DFT results

We ran PET-OMat-S (machine-learned potential) on tetragonal Ba2PbWO6 (space group No. 87) and found that its lowest ω_opt(Γ) (< 0 if imaginary) is -58.76 1/cm.
When NaTaO3 (space group Pnma) is calculated with HSE06@PBE, the calculated VBM–CBM gap is 4.09 eV. Experiment gives it a band gap of 4.0 eV (perovskite, powder, diffuse reflectance).
When hexagonal Sc2LuAlO6 (space group No. 187) (under 16 GPa) is calculated with r2SCAN, the me* is 0.54 m_0.
When trigonal Sn2Si6C7Ge (space group No. 156) (biaxially strained by -3% in the (0001) plane, cell otherwise fixed) is calculated with PBEsol, the N(E) within ~0.4 eV of EF is 0.137 states/eV per atom, the strain energy Es is 29.97 meV per atom and the mean in-plane stress σ∥ (positive = tensile) is -13.42 GPa.
When cubic BaSrCr2O6 (space group No. 225) (biaxial ε∥ = +1%, (001) plane) is calculated with PBE, the net magnetization is 0.00 μB per atom.
We ran PBE on cubic barium zirconium oxide and found that its atomic volume is 15.1 Å^3/atom. Measurements on it find a volume of 14.73 Å³/atom (diffraction).
When tetragonal LaYAl2O6 (space group No. 121) (ε_[001] = -4.5%, uniaxial) is calculated with optB86b-vdW, the me* is 0.66 m_0.
When tetragonal Cu2ZnSnS4 (copper zinc tin sulphide) (space group No. 121) (ε_[001] = -0.8%, uniaxial) is calculated with MACE-MPA-0+D3(BJ) (machine-learned potential), the strain energy Es is 0.149 meV per atom and the axial stress under uniaxial loading (tensile positive) is -0.307 GPa.
We ran PBEsol on monoclinic Ga7SbAs8 (space group No. 6) and found that its formation energy is -0.18 eV atom⁻¹.
When cubic W (wolfram) (space group No. 225) is calculated with AM05, the atomic volume is 15.9 Å^3/atom. As measured, W (Im-3m) has a volume of 15.85 Å³/atom (298 K, diffraction).
We ran PET-MAD-S 1.6 (machine-learned potential) on monoclinic SrTaNb2C6 (space group No. 8) (biaxial ε∥ = -3.6%, (010) plane) and found that its atomic volume is 12.1 Å^3/atom.
We ran PET-MAD-S 1.6 (machine-learned potential) on monoclinic AuGaS2 (space group No. 12) and found that its atomic volume is 18.2 Å^3/atom.
When triclinic H2TeO3 (space group No. 1) (under 10 GPa) is calculated with PBEsol+D3, the harmonic average of the effective mass of holes over crystal directions is 1.723 m_0.
When cubic Mo6NiRh (space group No. 200) (biaxial ε∥ = -1%, (110) plane) is calculated with PBE, the atomic volume is 14.9 Å^3/atom.
We ran r2SCAN on rock-salt cadmium(II) telluride and found that its N(E) within ~0.2 eV of EF is 0.339 states/eV per atom, its average Fermi velocity is 5.116 10⁵ m/s, its polycrystalline shear modulus in the Voigt-Reuss-Hill approximation is 22.44 GPa, its Young's modulus (Voigt–Reuss–Hill average) is 59.14 GPa, its C11 is 91.96 GPa and its C12 is 35.19 GPa. As measured, CdTe (F-43m) has a shear modulus of 14.2 GPa and a Young's modulus of 36.5 GPa (polycrystal, 298 K, hot-pressed).
We ran PBEsol on rhombohedral C (carbon) (space group No. 148) and found that its atomic volume is 5.5 Å^3/atom. As measured, C (Fd-3m) has a volume of 5.67 Å³/atom (323 K, diffraction).